Simulation summary

1. CBr2Se4 (Pna21, no. 33), at 1.5 GPa: r²SCAN+D3(BJ) maximum distance from C to its first-shell neighbors 1.851 Å, dilatation ΔV/V -8.199 %
2. BaCuTe2 (P4/nmm), +1% biaxial strain in the (001) plane: DFT (r2SCAN) atomic volume 31.5 Å^3/atom
3. Cs4AuH3 (Pmmm, no. 47): DFT (r2SCAN) computed band gap 1.88 eV
4. RbK4CuSb2 (R-3m): PBEsol+D3 harmonic mean of the directional hole effective masses 0.826 m₀, C11 36.41 GPa, C12 14.86 GPa, C13 5.16 GPa, C33 44.32 GPa
5. Mo2NiCo (P4/mmm, no. 123): MACE-MPA-0 (machine-learned potential) atomic volume 13.1 Å^3/atom
6. Mo4Ir2PtAg (Pmm2, no. 25): DFT (PBEsol) atomic volume 14.8 Å^3/atom
7. Hf2C (P-3m1, no. 164), on the lattice of Ta2C: AM05 computed band gap 0.00 eV
8. PtNb2Se6 (C2/m, no. 12), +1.6% biaxial strain in the (010) plane, other dimensions held: rev-vdW-DF2 density of states within about 0.2 eV of the Fermi energy 0.212 states/eV per atom, total energy per atom referenced to zero strain 3.302 meV atom⁻¹, mean in-plane stress (negative in compression) 1.586 GPa
9. Pt2Ni3Al5 (C2/m, no. 12), +1.5% biaxial strain in the (001) plane: hybrid DFT (HSE06) computed band gap 0.00 eV
10. CoCl3 (P-31m): G0W0+BSE median of the optical transition energies 8.204 eV
11. CaCePd2As2 (P-3m1): MACE-MPA-0 (machine-learned potential) atomic volume 21.2 Å^3/atom
12. Ru7GeSi6 (P4/mmm): DFT (PBEsol) calculated density 8.996 g/cm^3, mean nearest-neighbor separation 2.523 Å, unit-cell parameter a 2.921 Å, lattice parameter c 20.52 Å, average Ru-site bond length (first coordination sphere) 2.591 Å
13. TiSTe (P2/m): r²SCAN+rVV10 incompressibility 34 GPa
14. chalcopyrite lithium indium telluride: PET-OMAD-S+D3(BJ) (machine-learned potential) heat of formation -0.52 eV/atom
15. PbHgSe2 (I-42d, no. 122): B1WC computed direct band gap 2.091 eV
16. ZrFe2Sn (Fm-3m, no. 225): DFT (r2SCAN) harmonic mean of the directional hole effective masses 0.360 m₀, modulus of rigidity (Hill average) 115.8 GPa, Young's modulus (Voigt–Reuss–Hill average) 287.9 GPa, C11 340.4 GPa, C12 109.7 GPa
17. HgSnS (Cmcm, no. 63): hybrid DFT (HSE06) computed band gap 0.00 eV
18. C6H2F4O2 (P21/c), +3% biaxial strain in the (010) plane, other dimensions held: DD-RSH-CAM computed band gap 6.68 eV
19. Rb3CoH6 (Fm-3m): DFT (r2SCAN) CBM effective mass 0.73 m₀
20. CrCu4 (I4/m, no. 87): DFT (r2SCAN) magnetization M 0.74 μ_B/atom
21. cuprous oxide (Fm-3m, no. 225): hybrid DFT (HSE06) computed band gap 0.00 eV [measured: Cu2O (phase not stated): band gap = 2.17 eV (2 K, direct, dipole-forbidden; yellow exciton series limit, exciton absorption spectrum)]
22. PdPt2NiGe2 (P3m1, no. 156): DFT (r2SCAN) density of states within about 0.2 eV of the Fermi energy 0.360 states/eV per atom
23. D019 Fe3Ga (P63/mmc, no. 194), -2% uniaxial strain along [0001]: TASK density of states within about 0.2 eV of the Fermi energy 0.582 states/eV per atom, degree of spin polarisation around E_F -41.57 %, maximum spin magnetic moment on a single atom 2.595 μ_B [measured: unstrained Fe3Ga (Fm-3m): ordered moment = 2.5 μB (for Fe)]
24. Ni3CuAl6 (P3m1, no. 156): rMS-RPBEl density of states within about 0.2 eV of the Fermi energy 0.232 states/eV per atom
25. CuN2 (R-3m, no. 166), on the lattice of CuO2: rev-vdW-DF2 density of states within about 0.2 eV of the Fermi energy 0.511 states/eV per atom, average v_F 3.628 10⁵ m/s
26. TiSn3S6Se2 (C2, no. 5), at 0.5 GPa: DFT (r2SCAN) maximum distance from S to its first-shell neighbors 2.616 Å, dilatation ΔV/V -1.140 %
27. PbCu3O4 (Pc, no. 7): DFT (PBEsol) average Pb-site bond length (4 nearest neighbors) 2.221 Å
28. Sn2GePb (P-6m2), +0.8% biaxial strain in the (10-10) plane: DFT (r2SCAN) atomic volume 33.9 Å^3/atom
29. SrCa5Te6 (C2/m, no. 12): AM05 computed direct band gap 2.523 eV
30. Co2Ni3Al3 (Amm2, no. 38), at 5 GPa: BEEF-vdW density of states within about 0.2 eV of the Fermi energy 0.668 states/eV per atom, degree of spin polarisation around E_F -52.68 %, maximum spin magnetic moment on a single atom 0.900 μ_B
31. tantalum trialuminide (Fm-3m, no. 225): r²SCAN+SOC atomic volume 16.1 Å^3/atom [measured: TaAl3 (I4/mmm): volume = 15.75 Å³/atom (293 K, diffraction)]
32. CN2OS2 (P212121, no. 19): HSE06+D3(BJ) absorption edge at α = 10 μm⁻¹ 3.553 eV, power reflection coefficient at 589 nm 11.05 %, refractive index n (λ = 589 nm) 1.996, 589 nm extinction coefficient 0.000, refractive index n (λ = 193 nm) 2.457, 193 nm extinction coefficient 0.253